Simulation summary

Compound	Symmetry	System	Functional	Result	observed
MgMn4O8	P-1, triclinic	-	r²SCAN+U	largest spin moment within a sphere 3.30 μB	-
Al2MoF9	P-3m1, trigonal	-	r²SCAN+U shifted to the HSE06 gap	refractive index at 589 nm (across c) 1.44; refractive index at 589 nm (along c) 1.45	-
Au2In	Cmc21	-	r²SCAN	states at the Fermi level per eV per atom of its element (Au 5d) 0.060; states at the Fermi level per eV per atom of its element (In 5s) 0.11; states at the Fermi level per eV per atom of its element (In 5p) 0.33	-
Ni3PtSi2	P4mm, tetragonal	-	r²SCAN	shear modulus 69.1 GPa; Young's modulus 187 GPa; Poisson ratio 0.36; density 9.85 g/cm³; hydrostatic bulk modulus 215 GPa; universal anisotropy index 0.72	-
ZnAs	Cm	-	r²SCAN	energy of formation -0.15 eV per atom	-
Rb2LiAsO4	Cmc21	-	r²SCAN	electrons per atom (filled shells, O 2p) 5.1; band centre from the valence band top (filled shells, O 2p) -1.53 eV	-
Rb2PaNpTe4	P2/m, monoclinic	237Np nuclear gamma resonance (NGR) spectrum	r²SCAN+rVV10	isomer shift against NpAl2 (Np) 25 mm/s	-
yttrium orthoaluminate (YAlO3)	Imma, orthorhombic	-	r²SCAN	mean electron mass 0.80 electron masses	-
BaCaPt2Sn4	Amm2, orthorhombic	-	r²SCAN	absorption of a small sphere in water (400 to 700 nm) 16 μm²/μm³; absorption of a small sphere in water (700 to 1350 nm) 8.4 μm²/μm³	-
NaPbInTe3	P21/m, monoclinic	-	r²SCAN+rVV10	electrons per atom (filled shells, Pb 6s) 1.9; band centre from the valence band top (filled shells, Pb 6s) -7.29 eV; electrons per atom (filled shells, Pb 6p) 1.8; electrons per atom (filled shells, In 5s) 1.1; band centre from the valence band top (filled shells, In 5s) -6.18 eV; electrons per atom (filled shells, In 5p) 1.7	-
EuMgCdAs2	P3m1, trigonal	-	HSE06	calculated least direct gap 0.85 eV	-
TlZn2F5	Cmcm, orthorhombic	-	HSE06	calculated band gap 4.54 eV	-
C12H17N3O2S	Pc, monoclinic	-	r²SCAN+rVV10	energy of formation -0.16 eV per atom	-
C17H18N2OS	P-1, triclinic	-	r²SCAN+rVV10	field gradient Vzz (O) -15.1 ×10²¹ V/m²; field gradient's asymmetry (O) 0.13; quadrupole coupling size (O) 9.34 MHz; highest NQR line (O) 2.79 MHz; field gradient Vzz (S) 20.1 ×10²¹ V/m²; field gradient's asymmetry (S) 0.84	-
LaY2Ag2Al7	R-3m, rhombohedral	-	r²SCAN	electrons per atom (filled shells, Ag 4d) 9.7; band centre from the Fermi level (filled shells, Ag 4d) -5.76 eV; electrons per atom (filled shells, Al 3p) 2.3; band centre from the Fermi level (filled shells, Al 3p) -3.12 eV	-
SrSc2Se4	Cmcm, orthorhombic	-	r²SCAN+rVV10	bulk modulus 65 GPa	-
C32H30Si2	P-1, triclinic	-	r²SCAN+rVV10	bulk modulus 9 GPa	-
C9H10ClN3O5Ru	P-1, triclinic	-	r²SCAN+rVV10	energy of formation -0.40 eV per atom	-
HoErCF2	P3m1, trigonal	-	r²SCAN	volume 14.2 Å³ per atom	-
Ba2LaNpS6	P21/c	-	r²SCAN+rVV10	electron density of states mass 15 m_e; effective density of conduction states at 300 K 1.5e+21 per cm³; distance to the next conduction band of its spin 0.00 eV; hole mass 2.7 m_e; hole density of states mass 3.1 m_e; effective density of valence states at 300 K 1.4e+20 per cm³	-
Ti8Nb2Ir	C2/m, monoclinic	-	r²SCAN	states at the Fermi level per eV per atom of its element (Ti 3d) 1.03; states at the Fermi level per eV per atom of its element (Nb 4d) 0.74; states at the Fermi level per eV per atom of its element (Ir 5d) 0.15	-
TiAgZn6	P4/mmm	-	r²SCAN	site moments (Ti) 0.21 μB	-
Fe6Co2N	I4/mmm, tetragonal	-	r²SCAN	states at the Fermi level 0.42 per eV per atom	-
WCr	Pm-3m, cubic	-	r²SCAN	absorption of a small sphere in water (400 to 700 nm) 8.6 μm²/μm³; absorption of a small sphere in water (700 to 1350 nm) 3.3 μm²/μm³	-
Sr2Au4Zn3Al	P-4m2, tetragonal	-	r²SCAN	nearest neighbours (Au–Zn) 2.57 Å; nearest neighbours (Au–Al) 2.61 Å; nearest neighbours (Sr–Au) 3.37 Å	-
RbLiZrTe3	P21/m, monoclinic	-	r²SCAN+rVV10	calculated band gap 0.64 eV	-
beta-calcium chromite	-	-	HSE06	calculated least direct gap 4.69 eV	-
La5Si2Sb2	Cmce	-	r²SCAN+rVV10	states at Fermi level with spin-orbit coupling 0.66 per eV per atom	-
m-zirconia	-	-	GW (G₀W₀@r²SCAN)	calculated band gap 5.58 eV	band gap = 5.3 eV
Cr4Rh4Ir5	I4/m	-	r²SCAN	energy of formation -0.19 eV per atom	-
Cs2TeAt6	Fm-3m, cubic	-	r²SCAN shifted to the HSE06 gap with spin–orbit coupling	direct absorption at 589 nm 28 per μm; efficiency of an ideal solar cell 0.5 μm thick by direct absorption 17.7 %	-
GeIrTe	P21/c, monoclinic	-	r²SCAN	bulk modulus 134 GPa	-